DFT results

Q: What does r2SCAN+U give for Cu₅Co₁₃O₂₄ (copper cobalt oxide) (No. 5)?
A: The modulus of rigidity is 88 GPa and the Young's modulus E is 231 GPa.

Q: What does r2SCAN give for Cu₂RuO₆ (copper ruthenium oxide) (No. 150)?
A: The calculated VBM–CBM gap is 0.0 eV.

Q: What does r2SCAN give for BaBi₂SnS₆ (barium bismuth tin sulfide) (No. 15)?
A: The atomic volume is 31 Å^3/atom.

Task: estimate the r2SCAN+U result for the (101̄4) face of CrMoO₃ (chromium molybdenum oxide) (No. 148).
Answer: surface energy σ 2.0 J/m2

Q: What does HSE06 give for BaTh3ON4 (R3m)?
A: The calculated E_g^dir is 2.02 eV.

Task: estimate the r2SCAN result for La₂Mg₃N₄ (lanthanum magnesium nitride) (No. 166).
Answer: net spin moment 0.0 μB/atom

Q: What does r2SCAN+rVV10 give for the (100) surface of Zn3In4Te9 (C2)?
A: The surface energy σ is 0.5 J/m2.

Q: What does r2SCAN give for intermetallic CoRu₃ (No. 187) (remark: the magnetic order is undecided)?
A: The largest atomic magnetic moment is 2.02 μ_B, the volume magnetization μ_0M is 0.00 T, the absolute spin polarisation at the Fermi level is 0.00 % and the ferromagnetic stabilization energy relative to the lowest competing magnetic order is -2 meV per magnetic atom.

Q: What does r2SCAN give for GeNb₂O₅ (No. 2)?
A: The heat of formation is -2.5 eV per atom.

Task: estimate the r2SCAN+U result for RbLiFe₂O₄ (rubidium lithium iron oxide) (No. 139).
Answer: largest atomic magnetic moment 3.68 μ_B, volume magnetization μ_0M 0.00 T and ferromagnetic stabilization energy relative to the lowest competing magnetic order -117 meV per magnetic atom

Task: estimate the r2SCANh result for A-type Y₂O₃ (No. 164).
Answer: heat of formation -3.8 eV per atom
Measurements on Y2O3 (cubic, Ia-3) find a formation enthalpy of -3.949 eV/atom (thermochemical tables).

Q: What does spin-polarised G0W0 from HSE06 give for Cu₂MgO₄ (copper magnesium oxide) (No. 227) (start: HSE06)?
A: The onset of empty d states above E_C in HSE06-based G0W0 is 0.00 eV.